{"compound": "Ir3Ge7", "space_group": "Im-3m, cubic", "method": "PBEsol", "bulk modulus [GPa]": 163}
{"compound": "AlCs6Sb3", "space_group": "P6_3/mmc, hexagonal", "method": "r2SCAN+rVV10", "bulk modulus [GPa]": 14}
{"compound": "Be5Co6Cr", "space_group": "Cmmm, orthorhombic", "system": "H_i defect", "method": "r2SCAN", "H–host binding energy for a single guest atom [eV]": -0.29, "excess volume of the cell with one added H atom over the pristine cell [Å3]": 2.3, "change in the cell's net magnetic moment due to a single hydrogen interstitial [μ_B]": 0.00}
{"compound": "RuCoScSi", "space_group": "F-43m, cubic", "system": "compare: mixture", "method": "PBEsol", "volume calculated with the PBEsol functional [Å^3/atom]": 12.96, "PBEsol formation energy [eV/atom]": -0.696}
{"compound": "MnTh3Si5", "space_group": "Fdd2, orthorhombic", "method": "r2SCAN", "G [GPa]": 60, "Young's modulus E [GPa]": 151}
{"compound": "CrAgSe2", "space_group": "R3m, rhombohedral", "method": "r2SCAN+rVV10", "G [GPa]": 25, "Young's modulus E [GPa]": 67}
{"compound": "CuYSb", "space_group": "P-6m2, hexagonal", "system": "elements: metals", "method": "r2SCAN", "remark": "another defect is cheaper", "formation energy of the most stable exchange antisite pair [eV]": 1.99}
{"compound": "RuBa3O6", "space_group": "P2_1/c, monoclinic", "system": "(11-1) facet", "method": "HSE06, as a correction to r2SCAN+rVV10", "remark": "from the mean of two faces 0.6 eV apart; about 0.7 eV more on a face of like energy", "IP (HSE06) [eV]": 5.21, "E_vac − E_CBM (HSE06, most stable face) [eV]": 3.88}
{"compound": "Pt3Ge2", "space_group": "Ibam, orthorhombic", "method": "r2SCAN", "V/N [Å^3/atom]": 16.7, "experiment": "Pt3Ge2 (Pnma): volume 15.83 Å³/atom (diffraction)"}
{"compound": "Sn2HfO4", "space_group": "P4_2/mbc, tetragonal", "method": "r2SCAN", "formation energy per atom [eV/atom]": -2.35}
{"compound": "MoGeSi", "space_group": "I4mm, tetragonal", "method": "r2SCAN", "G [GPa]": 173, "Young's modulus E [GPa]": 401}
{"compound": "GaBO3", "space_group": "P6_322, hexagonal", "method": "HSE06", "calculated energy band gap [eV]": 5.11}
{"compound": "Ti2Cu2O", "space_group": "P-3m1", "system": "(11-22) surface", "method": "r2SCAN", "surface energy [J m-2]": 1.31}
{"compound": "In3Zr4K", "space_group": "P-4m2, tetragonal", "method": "r2SCAN+rVV10", "density [g/cm3]": 5.46, "decomposition energy (negative if stable) [meV per atom]": 150, "energy of cohesion [eV/atom]": 4.31, "electronic DOS g(E_F) [per eV per atom]": 0.89}
{"compound": "Sn8PdZn15O32", "space_group": "C2/m, monoclinic", "method": "r2SCAN", "ion-clamped dielectric constant (r²SCAN)": 4.26}
{"compound": "AlIn3Hf4C2", "space_group": "P-6m2, hexagonal", "method": "r2SCAN+rVV10", "density [g/cm3]": 9.83, "decomposition energy (negative if stable) [meV per atom]": 115, "energy of cohesion [eV/atom]": 5.97, "electronic DOS g(E_F) [per eV per atom]": 0.44}